{"compound": "PtCo3", "space_group": "Cmmm, No. 65", "method": "MACE-MPA-0 (machine-learned potential)", "cell volume per atom [A^3/atom]": 12.4}
{"compound": "In5P2AsSb2", "space_group": "Cm, No. 8", "method": "PET-OMat-S (machine-learned potential)", "cell volume per atom [A^3/atom]": 30.9}
{"compound": "Al2GaBNP3", "space_group": "Amm2, No. 38", "method": "DFT-PBEsol", "cell volume per atom [A^3/atom]": 15.5}
{"compound": "SnSi3C4", "space_group": "P-43m", "method": "PET-OMat-S+D3(BJ) (machine-learned potential)", "cell volume per atom [A^3/atom]": 11.5}
{"compound": "SnSSe", "space_group": "P2_1/m, No. 11", "method": "PBE+D3(BJ)", "cell volume per atom [A^3/atom]": 24.0}
{"compound": "ZnHg3Te4", "space_group": "P-43m, No. 215", "method": "Stillinger-Weber (force field)", "cell volume per atom [A^3/atom]": 32.3}
{"compound": "Pb2Si3Ge5", "space_group": "Imm2", "method": "LAK", "cell volume per atom [A^3/atom]": 26.2}
{"compound": "rock-salt ScN", "space_group": "Fm-3m, No. 225", "method": "PET-OMat-S (machine-learned potential)", "cell volume per atom [A^3/atom]": 11.5, "measured": "volume 10.94 Å³/atom (diffraction)"}
{"compound": "KRb2Au3Sb2", "space_group": "R-3m", "method": "PET-MAD-S 1.6 (machine-learned potential)", "cell volume per atom [A^3/atom]": 32.7}
{"compound": "KMo2AgC2", "space_group": "P-6m2", "method": "DFT-PBEsol", "cell volume per atom [A^3/atom]": 15.1}
{"compound": "Al4As3P", "space_group": "P-43m, No. 215", "method": "GFN1-xTB (tight binding)", "cell volume per atom [A^3/atom]": 21.5}
{"compound": "LiVF4", "space_group": "I4_1/a, No. 88", "method": "DFT-PBEsol", "cell volume per atom [A^3/atom]": 9.5}
{"compound": "CdIn2S4", "space_group": "Fd-3m", "method": "MACE-MPA-0 (machine-learned potential)", "cell volume per atom [A^3/atom]": 23.7, "measured": "volume 22.48 Å³/atom (diffraction)"}
{"compound": "NaLiCl2", "space_group": "P4/mmm, No. 123", "method": "revPBE+D3(BJ)", "cell volume per atom [A^3/atom]": 19.0}
{"compound": "anatase TiO2", "space_group": "I4_1/amd, No. 141", "method": "DFT-PBEsol", "cell volume per atom [A^3/atom]": 11.3, "measured": "volume 11.35 Å³/atom (298 K, diffraction)"}
{"compound": "TaSnSi8C10", "space_group": "Pm, No. 6", "method": "DFT-PBE", "cell volume per atom [A^3/atom]": 11.4}
{"compound": "zinc-blende InSb", "method": "MACE-MPA-0+D3(BJ) (machine-learned potential)", "cell volume per atom [A^3/atom]": 34.8, "measured": "volume 34.12 Å³/atom (diffraction)"}
{"compound": "Hf5ZrCN5", "space_group": "Cm", "method": "DFT-PBEsol", "cell volume per atom [A^3/atom]": 11.6}
{"compound": "defect chalcopyrite CdAl2Se4", "space_group": "I-4", "method": "PBEsol+D3", "cell volume per atom [A^3/atom]": 24.4, "measured": "volume 25.20 Å³/atom (diffraction)"}
{"compound": "alpha-V2O5", "space_group": "Pmmn, No. 59", "method": "r2SCAN+D3(BJ)", "cell volume per atom [A^3/atom]": 12.4, "measured": "volume 12.80 Å³/atom (292 K, diffraction)"}
{"compound": "ZrTiSi2", "space_group": "Pmn2_1, No. 31", "method": "DFT-PBEsol", "cell volume per atom [A^3/atom]": 15.9}
{"compound": "M'-YTaO4", "method": "DFT-PBEsol", "cell volume per atom [A^3/atom]": 12.1, "measured": "volume 12.21 Å³/atom (diffraction)"}
{"compound": "monoclinic ZrO2", "space_group": "P21/c", "method": "SevenNet-0 (machine-learned potential)", "cell volume per atom [A^3/atom]": 12.2, "measured": "volume 11.88 Å³/atom (diffraction)"}
{"compound": "4H-Ag", "space_group": "P6_3/mmc, No. 194", "method": "DFT-r2SCAN", "cell volume per atom [A^3/atom]": 17.3, "measured": "volume 18.04 Å³/atom (diffraction)"}
{"compound": "Ni3In2Bi2", "space_group": "C2/m, No. 12", "method": "PET-OMat-S (machine-learned potential)", "cell volume per atom [A^3/atom]": 19.6}
{"compound": "Ta2ReRu", "space_group": "Fm-3m, No. 225", "method": "SevenNet-l3i5 (machine-learned potential)", "cell volume per atom [A^3/atom]": 16.3}
{"compound": "rock-salt AgCl", "space_group": "Fm-3m", "method": "DFT-PBE", "cell volume per atom [A^3/atom]": 22.0, "measured": "volume 21.33 Å³/atom (diffraction)"}
{"compound": "Ag2Ga", "space_group": "P-62m, No. 189", "method": "DFT-PBE", "cell volume per atom [A^3/atom]": 17.3}
{"compound": "Ru2HgSi", "space_group": "P4/mmm, No. 123", "method": "DFT-PBE", "cell volume per atom [A^3/atom]": 15.1}
{"compound": "orthorhombic RuTe2", "method": "PET-OMAD-S (machine-learned potential)", "cell volume per atom [A^3/atom]": 22.7, "measured": "volume 22.66 Å³/atom (diffraction)"}
{"compound": "diamond-cubic Ge", "space_group": "Fd-3m, No. 227", "method": "DFT-PBE", "cell volume per atom [A^3/atom]": 23.9, "measured": "volume 22.63 Å³/atom (diffraction)"}
{"compound": "BiSbSe3", "space_group": "R3m, No. 160", "method": "PET-OMat-S+D3(BJ) (machine-learned potential)", "cell volume per atom [A^3/atom]": 27.4}